tetragonal Fe$_3$RuSi$_4$ in P4/mmm, tetragonal | r²SCAN | volume per atom 10.8 Å³/atom
trigonal Ti$_3$Ta$_6$C$_7$Br$_2$ in P3m1, trigonal | r²SCAN | volume per atom 13.1 Å³/atom
Pd2BeSi in P21 | r²SCAN | volume per atom 12.7 Å³/atom
Na2AcAuO2 in P-3m1 | r²SCAN | volume per atom 20.1 Å³/atom
trigonal Al$_3$SbTe$_6$ in P31m, trigonal | r²SCAN+rVV10 | volume per atom 33.8 Å³/atom
monoclinic AuICl in C2/c, monoclinic | r²SCAN | volume per atom 35.7 Å³/atom
BaPd4CuPb3 in Cmcm | r²SCAN | volume per atom 22.7 Å³/atom
monoclinic KMnHS in Cc, monoclinic | r²SCAN+rVV10 | volume per atom 20.1 Å³/atom
SrMg2Br6 in P-31m | r²SCAN+rVV10 | volume per atom 29.6 Å³/atom
monoclinic LiAlH$_2$ in C2/c, monoclinic | r²SCAN | volume per atom 14.1 Å³/atom
KCuCl2F in I4/mcm | r²SCAN | volume per atom 20.1 Å³/atom
tetragonal AgBi$_2$O$_2$Br$_3$ in I4/mmm, tetragonal | r²SCANh | volume per atom 22.8 Å³/atom
orthorhombic Cs$_2$IrOCl$_5$ in Cmcm, orthorhombic | r²SCAN+rVV10 | volume per atom 27.4 Å³/atom
tetragonal Cs$_5$GdS$_4$ in P4$_2$/nmc, tetragonal | GGA-PBE | volume per atom 54.3 Å³/atom
tetragonal LaAuGa in I4$_1$md, tetragonal | r²SCAN | volume per atom 24.6 Å³/atom
NiThI6 in R3 | r²SCAN+rVV10 | volume per atom 39.2 Å³/atom
tetragonal Li$_2$Mn$_3$Te$_4$ in I-42m, tetragonal | r²SCAN+rVV10 | volume per atom 28.2 Å³/atom
tetragonal EuRhSiH in P4/nmm, tetragonal | r²SCAN | volume per atom 16.4 Å³/atom
orthorhombic YAu$_2$ in Imma, orthorhombic | r²SCAN | volume per atom 21.7 Å³/atom
monoclinic ordered Ag$_2$Te$_{0.5}$S$_{0.5}$ in P2$_1$, monoclinic | r²SCAN+rVV10 | volume per atom 20.8 Å³/atom
RbSCN in Pbcm | r²SCAN | volume per atom 23.4 Å³/atom
rhombohedral Cs$_3$Fe$_2$Cl$_9$ in R3m, rhombohedral | r²SCAN+rVV10 | volume per atom 28.0 Å³/atom; vs measured: Cs3Fe2Cl9 (P63/mmc): volume = 28.79 Å³/atom (diffraction)
baryte (BaSO$_4$) | HSE | volume per atom 14.7 Å³/atom; vs measured: volume = 14.46 Å³/atom (diffraction)
rhombohedral LiFe$_5$O$_8$ in R-3m, rhombohedral | HSE | volume per atom 10.3 Å³/atom; vs measured: LiFe5O8 (P4332): volume = 10.32 Å³/atom (diffraction)